DFT results

Calculations on PHF4 (P21/c) with HSE yield a calculated min. direct gap of 9.59 eV. With HSE, we obtain for Zr4O5N2 (I4cm) a calculated min. direct gap of 3.74 eV. Calculations on YAG (Y3Al5O12) (Ia-3d) with HSE yield a calculated min. direct gap of 6.26 eV. Experiment gives Y3Al5O12 (Ia-3d) an optical gap of 6.4 eV (garnet, single crystal). Calculations on Mg2TiO3 (P-1) with HSE yield a calculated min. direct gap of 1.69 eV. Calculations on GeSbSe (C2/m) with HSE yield a calculated min. direct gap of 1.13 eV. With r²SCAN+rVV10, we obtain for delafossite AgGaO2 (R-3m) a calculated min. direct gap of 2.34 eV. In experiments on AgGaO2 (Pna21), the band gap is 2.2 eV (powder). Calculations on Be2SiP2Se (I-4m2) with r²SCAN yield a calculated min. direct gap of 1.67 eV. With r²SCAN+U, we obtain for VO2F (Cc) a calculated min. direct gap of 1.90 eV. With r²SCAN, we obtain for NdAg2Zn2(AsO4)3 (I41/acd) (remark: 4f levels left out) a calculated min. direct gap of 1.73 eV. Calculations on CsNaY2In(O2)F9 (Amm2) with HSE yield a calculated min. direct gap of 5.62 eV. Calculations on KAcTe2 (Fd-3m) with HSE yield a calculated min. direct gap of 2.41 eV and a calculated band-gap energy (incl. SOC) of 2.12 eV. With r²SCANh, we obtain for ZnSnS2 (P63mc) a calculated min. direct gap of 1.99 eV, a calculated band-gap energy (incl. SOC) of 1.49 eV, a mass density of 4.44 g/cm3 and an energy relative to competing phases of 111 meV per atom.